[DFT (PBEsol)] half-Heusler ErNiSb (F-43m), -2.25% biaxial strain in the (001) plane: theoretical density = 9.749 g/cm³, mean nearest-neighbor separation = 2.680 Å, d_min(Er–first shell) = 2.680 Å, longest Er–neighbour distance in the first coordination sphere = 2.680 Å, ε_zz (z normal to the (001) plane) = 1.202 %
[DFT (PBEsol)] zinc-blende gallium(III) antimonide: theoretical density = 5.571 g/cm³, mean nearest-neighbor separation = 2.647 Å, a = 6.112 Å, ⟨d_NN⟩ (Sb site, 4-fold coordination) = 2.647 Å; vs observed: density = 5.61 g/cm³ (cubic), a = 6.096 Å (zincblende, 298 K)
[rev-vdW-DF2] AlAs6B5 (No. 6): theoretical density = 4.783 g/cm³, mean nearest-neighbor separation = 2.108 Å, a = 6.113 Å, cell length b = 3.490 Å, unit cell dimension c = 8.635 Å, ∠(a, c) of the conventional cell = 90.36 °
[DFT (PBEsol)] ordered Sn0.5Si0.5C (No. 25): theoretical density = 4.820 g/cm³, mean nearest-neighbor separation = 1.836 Å, a = 2.613 Å, cell length b = 3.058 Å, unit cell dimension c = 7.364 Å, ⟨d_NN⟩ (Sn site, 2-fold coordination) = 2.348 Å
[DFT (PBE)] CaCoFeP2 (No. 119): theoretical density = 5.029 g/cm³, mean nearest-neighbor separation = 2.373 Å, a = 3.789 Å, unit cell dimension c = 9.973 Å, ⟨d_NN⟩ (P site, 4-fold coordination) = 2.216 Å
[DFT (PBE)] GeO6TiZn2 (No. 146): theoretical density = 5.483 g/cm³, mean nearest-neighbor separation = 1.922 Å, a = 5.097 Å, unit cell dimension c = 14.03 Å, ⟨d_NN⟩ (Zn site, 6-fold coordination) = 2.169 Å
[DFT (PBEsol)] Nb2WRuO8 (Pmmm): theoretical density = 7.412 g/cm³, mean nearest-neighbor separation = 1.983 Å, a = 2.853 Å, cell length b = 6.835 Å, unit cell dimension c = 6.877 Å, ⟨d_NN⟩ (Ru site, 6-fold coordination) = 2.052 Å
[DFT (PBEsol)] Li2CdPd (Fm-3m): theoretical density = 6.622 g/cm³, mean nearest-neighbor separation = 2.666 Å, a = 6.157 Å, ⟨d_NN⟩ (Pd site, 8-fold coordination) = 2.666 Å
[DFT (r2SCAN)] CdLi2Pb (No. 187): theoretical density = 6.322 g/cm³, mean nearest-neighbor separation = 2.694 Å, a = 4.483 Å, unit cell dimension c = 5.033 Å, ⟨d_NN⟩ (Pb site, 6-fold coordination) = 2.876 Å
[rev-vdW-DF2] Mo2Te8VW (No. 25): theoretical density = 7.963 g/cm³, mean nearest-neighbor separation = 2.712 Å, a = 3.549 Å, cell length b = 13.83 Å, unit cell dimension c = 6.150 Å, ⟨d_NN⟩ (Te site, 3-fold coordination) = 2.723 Å
[DFT (PBEsol)] YSc2Ga2N5 (I4mm): theoretical density = 5.643 g/cm³, mean nearest-neighbor separation = 2.103 Å, a = 3.161 Å, unit cell dimension c = 22.87 Å, ⟨d_NN⟩ (Ga site, 6-fold coordination) = 2.258 Å
[DFT (PBEsol)] As4La4OZn (No. 215), biaxially strained by +1.5% in the (001) plane: theoretical density = 6.241 g/cm³, mean nearest-neighbor separation = 2.429 Å, d_min(La–first shell) = 2.392 Å, longest La–neighbour distance in the first coordination sphere = 2.392 Å, ε_zz (z normal to the (001) plane) = -1.064 %
[DFT (PBE)] bcc Fe (Im-3m), +1.5% biaxial strain in the (001) plane: theoretical density = 8.070 g/cm³, mean nearest-neighbor separation = 2.463 Å, d_min(Fe–first shell) = 2.463 Å, longest Fe–neighbour distance in the first coordination sphere = 2.463 Å, ε_zz (z normal to the (001) plane) = -1.436 %; vs observed: unstrained Fe (Im-3m): density = 7.9 g/cm³ (99.95% pure)
[PBE+D3(BJ)] aurous bromide (No. 186) (remark: doubtful): theoretical density = 8.333 g/cm³, mean nearest-neighbor separation = 2.491 Å, minimum distance from Au to any other atom = 2.491 Å; vs observed: AuBr (phase not stated): density = 7.9 g/cm³
[DFT (PBEsol)] L21 AlRu2Ti: theoretical density = 8.411 g/cm³, mean nearest-neighbor separation = 2.609 Å, a = 6.025 Å, ⟨d_NN⟩ (Ru site, 8-fold coordination) = 2.609 Å
[DFT (PBE)] ordered PbHf0.5Zr0.5S3 (No. 25): theoretical density = 5.526 g/cm³, mean nearest-neighbor separation = 2.524 Å, a = 4.930 Å, cell length b = 9.865 Å, unit cell dimension c = 5.415 Å, ⟨d_NN⟩ (Zr site, 5-fold coordination) = 2.507 Å
[DFT (PBEsol)] IrNi2Si8Ti (No. 65): theoretical density = 5.670 g/cm³, mean nearest-neighbor separation = 2.359 Å, a = 7.102 Å, cell length b = 12.90 Å, unit cell dimension c = 3.721 Å, ⟨d_NN⟩ (Ir site, 8-fold coordination) = 2.528 Å
[DFT (PBEsol)] Ca3O9Ti2Zr (No. 123): theoretical density = 4.081 g/cm³, mean nearest-neighbor separation = 2.092 Å, a = 3.952 Å, unit cell dimension c = 11.76 Å, ⟨d_NN⟩ (Ca site, 12-fold coordination) = 2.788 Å
[DFT (PBE)] tausonite (strontium titanium trioxide): theoretical density = 4.972 g/cm³, mean nearest-neighbor separation = 2.135 Å, a = 3.942 Å, ⟨d_NN⟩ (Ti site, 6-fold coordination) = 1.971 Å; vs observed: density = 5.13 g/cm³ (synthetic), a = 3.905 Å (cubic perovskite, single crystal, XRD)
[DFT (LDA)] Au3Cu3In2 (Amm2): theoretical density = 13.49 g/cm³, mean nearest-neighbor separation = 2.638 Å, a = 4.464 Å, cell length b = 5.813 Å, unit cell dimension c = 9.595 Å, ⟨d_NN⟩ (In site, 12-fold coordination) = 2.827 Å
[PBE+D3(BJ)] HfO3Se3Zr (No. 6): theoretical density = 6.273 g/cm³, mean nearest-neighbor separation = 2.095 Å, a = 5.364 Å, cell length b = 3.317 Å, unit cell dimension c = 8.405 Å, ∠(a, c) of the conventional cell = 101.0 °
[DFT (r2SCAN)] Ca2O6PbTi (No. 38): theoretical density = 5.210 g/cm³, mean nearest-neighbor separation = 2.004 Å, a = 7.932 Å, cell length b = 5.743 Å, unit cell dimension c = 6.034 Å, ⟨d_NN⟩ (Ca site, 11-fold coordination) = 2.849 Å
[DFT (PBEsol)] Ge4Ni2PdPt (No. 6): theoretical density = 10.04 g/cm³, mean nearest-neighbor separation = 2.412 Å, a = 5.538 Å, cell length b = 3.555 Å, unit cell dimension c = 5.958 Å, ∠(a, c) of the conventional cell = 90.03 °
[DFT (PBE)] Ag2Bi (P6/mmm): theoretical density = 10.32 g/cm³, mean nearest-neighbor separation = 2.979 Å, a = 4.940 Å, unit cell dimension c = 3.232 Å, ⟨d_NN⟩ (Ag site, 11-fold coordination) = 3.154 Å